{"compound": "Ta2NbC3", "space_group": "P-62c", "method": "PBEsol", "remark": "without LO-TO splitting", "ω_max(Γ) [cm⁻¹]": 797}
{"compound": "ZrPtSi", "space_group": "F-43m", "method": "MACE-MPA-0 (machine-learned potential)", "remark": "without LO-TO splitting", "ω_max(Γ) [cm⁻¹]": 277}
{"compound": "h-BN", "space_group": "P63/mmc", "system": "-1% uniaxial strain along [1-100]", "method": "GFN1-xTB (tight binding)", "remark": "without LO-TO splitting", "ω_max(Γ) [cm⁻¹]": 1284, "measured": "unstrained BN (hexagonal layered (h-BN), P63/mmc): highest zone-centre phonon = 1365 cm⁻¹ (powder, Raman spectroscopy)"}
{"compound": "CdS", "space_group": "P63mc", "system": "at 1 GPa", "method": "PBE", "remark": "without LO-TO splitting", "ω_max(Γ) [cm⁻¹]": 288, "measured": "CdS (F-43m): highest zone-centre phonon = 246 cm⁻¹ (film, 4.1 nm, 100 K, in situ resonant Raman)"}
{"compound": "2H-SnS2", "space_group": "P-3m1", "method": "PBE+D3(BJ)", "remark": "without LO-TO splitting", "ω_max(Γ) [cm⁻¹]": 335, "measured": "highest zone-centre phonon = 339 cm⁻¹ (single crystal, room-temperature far-infrared reflectivity)"}
{"compound": "In3As2Sb", "space_group": "P3m1", "method": "PBE", "remark": "without LO-TO splitting", "ω_max(Γ) [cm⁻¹]": 198}
{"compound": "GeSi₅N₈", "space_group": "I-4, no. 82", "system": "4 GPa", "method": "PBEsol", "remark": "without LO-TO splitting", "ω_max(Γ) [cm⁻¹]": 955}
{"compound": "Zn₅SSe₃Te", "space_group": "Imm2, no. 44", "system": "biaxially strained by -1.6% in the (001) plane", "method": "PBE", "remark": "without LO-TO splitting", "ω_max(Γ) [cm⁻¹]": 285}